Simulation summary

Experimentally, MgSiO3 (Pbca) has a volume of 10.43 Å³/atom (diffraction). At the PBEsol level, orthorhombic magnesium metasilicate (MgSiO$_{3}$) in Ibam shows an atomic volume of 14.1 Å³/atom.
At the rMS-RPBEl level, tetragonal K$_{2}$Ca$_{2}$BiAs in P4mm shows an atomic volume of 39.6 Å³/atom.
At the HSE06 level, NbWSiP in Imm2 shows an atomic volume of 15.2 Å³/atom.
At the HSE06 level, hexagonal Y$_{3}$RhAl$_{3}$Sn$_{2}$ in P$\bar{6}$2m shows an atomic volume of 21.6 Å³/atom.
According to SevenNet-l3i5 (machine-learned potential), cubic Sc$_{3}$SiC in Pm$\bar{3}$m has an atomic volume of 17.5 Å³/atom.
According to HSE06, tetragonal ZrScRu$_{2}$Co$_{4}$C$_{2}$ in I4/mmm has an atomic volume of 12.0 Å³/atom.
According to r²SCAN, Ir4Pd2InGa5 in I4/mmm has an atomic volume of 14.6 Å³/atom.
At the LDA level, tetragonal ordered Hf$_{0.5}$Zr$_{0.5}$Zn in P4/mmm shows an atomic volume of 16.8 Å³/atom.
According to PBEsol, tetragonal Hg$_{3}$SeTe$_{2}$ in I$\bar{4}$m2 (-2.25% [100] uniaxial strain) has an atomic volume of 32.4 Å³/atom.
At the r2SCAN+D3(BJ) level, HfSn2Te6 in P-3m1 shows an atomic volume of 32.2 Å³/atom.
According to HSE06, SnCaN2O8 in No. 12 has an atomic volume of 11.1 Å³/atom.
In experiments on unstrained TaCo3 (Pm-3m), the volume is 12.36 Å³/atom (diffraction). According to r²SCAN, L12 TaCo$_{3}$ (ε$_{biax}$ = +1.5% in the (001) plane) has an atomic volume of 11.9 Å³/atom.